Sr2GaNbN4 in P4mm (on the lattice of Sr2GaVN4) was studied in GGA-PBE, where its calculated Eg^dir equals 0.414 eV.
ZrTa5C6 in C2/m was studied in r²SCAN, where its formation enthalpy equals -0.79 eV per atom.
Within r²SCAN, GdIr3 in Pm-3m is found to have a net magnetic moment μ of 1.72 Bohr magnetons per atom.
disilicon dinitride oxide (Si2N2O) in Cmc21 was studied in PBEsol+D3, where its calculated Eg^dir equals 4.856 eV.
Within GGA-PBEsol, PtSnWSe6 in P3m1 is found to have a DOS near EF (about ±0.2 eV) of 0.196 states/eV per atom.
trigonal tellurium in P3221 was studied in PBE+D3 (remark: doubtful: so small a gap may close between the k-points), where its calculated Eg equals 0.08 eV. Experiment gives it a band gap of 0.34 eV (hexagonal).
Within r²SCAN, ordered NiGe0.125Si0.875 in Cm is found to have a DOS near EF (about ±0.4 eV) of 0.272 states/eV per atom.
Within GGA-PBEsol, CuNbO3 in R-3c is found to have a C33 of 277.7 GPa, a C44 of 55.69 GPa, a highest phonon frequency at q = 0 for the cell used in the calculation of 781.8 cm⁻¹, a Hill-averaged Poisson ratio of 0.411, a polycrystalline longitudinal sound velocity of 6.787 km/s and a transverse wave speed cT in a polycrystalline solid of 2.634 km/s.
SrPbTi2O6 in P4/mmm (+1.5% biaxial strain in the (001) plane) was studied in GGA-PBE (remark: doubtful), where its orientationally averaged effective hole mass (harmonic average) equals 1.690 m₀.
Within LDA, ordered MoAs0.75P0.25 in C2 (-1% biaxial strain in the (100) plane) is found to have a unit-cell parameter a of 4.662 angstrom, a unit-cell parameter b of 11.23 angstrom, a unit-cell parameter c of 4.588 angstrom, a ρ_calc of 8.839 g/cm³, a mean NN distance of 2.456 angstrom and a d_min(Mo–first shell) of 2.439 angstrom.
ZrSnO4 in Pnc2 (on the lattice of TiSnO4) was studied in rSCAN, where its me* equals 0.62 m₀.
LiGaSiO4 in C2/m was studied in MACE-MPA-0 (machine-learned potential), where its formation enthalpy equals -2.39 eV per atom.
SnPbZr2O6 in Pmm2 (+1.5% uniaxial strain along [010]) was studied in LDA, where its orientationally averaged effective hole mass (harmonic average) equals 0.585 m₀.
Within SCAN, Ba2LaTaO6 in Amm2 is found to have a calculated Eg of 3.12 eV.
Within GGA-PBEsol, HfGeO4 in P-421m is found to have a C13 of 155.8 GPa, a C33 of 477.3 GPa, a C44 of 117.1 GPa, a Hill-averaged Poisson ratio of 0.279, a polycrystalline longitudinal sound velocity of 6.861 km/s and a transverse wave speed cT in a polycrystalline solid of 3.799 km/s.
Lu2Co21B6 in Fm-3m was studied in GGA-PBE, where its highest spin moment of any atom equals 1.660 Bohr magnetons.
Within PET-OMAD-S (machine-learned potential), h-tungsten trioxide in P6/mmm (+3% uniaxial strain along [1-100]) is found to have an atomic volume of 15.4 Å³ per atom. As measured, unstrained WO3 (P6/mmm) has a volume of 14.99 Å³/atom (diffraction).
Within HSE06@PBE, Mg2SnSiN4 in I-4 (+1.5% uniaxial strain along [100], other dimensions held) is found to have a calculated Eg of 3.42 eV.
Within HSE06@PBE, h-boron nitride in P63/mmc (+2.4% biaxial strain in the (0001) plane) is found to have a calculated Eg of 4.60 eV. Experimentally, unstrained BN (h-BN, P63/mmc) has a band gap of 5.97 eV (approximate).
Within revPBE, Ba3RuTi2O9 in P4/mmm (remark: doubtful) is found to have a net magnetic moment μ of 0.05 Bohr magnetons per atom.
Within GGA-PBEsol, Co2Ni3Si10 in R-3m (+1.5% uniaxial strain along [0001]) is found to have an average lateral strain of -0.359 %.
Within GW (G0W0 from PBEsol), hexagonal sodium antimonide (+3% uniaxial strain along [1-100]) is found to have a calculated Eg^dir of 0.916 eV. Experiment gives unstrained Na3Sb (α, P63/mmc) a band gap of 1.1 eV.
Within PET-MAD-S 1.6 (machine-learned potential), CsGeFI2 in P4/mmm is found to have a bulk modulus K of 27 GPa.
Within r²SCAN, LuGaAl2O6 in Cm is found to have a me* of 0.38 m₀.